Computed values

crystal  space group  method  result  expt.
LaP2Ru2  I4/mmm  r2SCAN meta-GGA  resistivity at 300 K (a) 66 μΩ cm; resistivity at 300 K (c) 26 μΩ cm  resistivity = 110 μΩ cm (in the basal plane, 300 K, as recorded in the Material Properties Open Database)
GaNi2SiY  P4/nmm  r2SCAN meta-GGA  resistivity at 300 K (a) 19 μΩ cm; resistivity at 300 K (c) 34 μΩ cm  -
NiIr8  I4/mmm  PBEsol with spin–orbit coupling  resistivity at 300 K (a) 19 μΩ cm; resistivity at 300 K (c) 18 μΩ cm  -
Mg2Ni3P  R-3m  r2SCAN meta-GGA  resistivity at 300 K (a) 26 μΩ cm; resistivity at 300 K (c) 9.2 μΩ cm  -
Au4ScY  P4/mmm  r2SCAN meta-GGA  resistivity at 300 K (a) 12 μΩ cm; resistivity at 300 K (c) 12 μΩ cm  -
AsTiZr  I4/mmm  r2SCAN meta-GGA  resistivity at 300 K (a) 15 μΩ cm; resistivity at 300 K (c) 59 μΩ cm  -
HfN4Sc4  R-3m  PBEsol with spin–orbit coupling  resistivity at 300 K (a) 17 μΩ cm; resistivity at 300 K (c) 92 μΩ cm  -
CNbV2  Cmcm  r2SCAN meta-GGA  resistivity at 300 K (a) 15 μΩ cm; resistivity at 300 K (b) 17 μΩ cm; resistivity at 300 K (c) 17 μΩ cm  -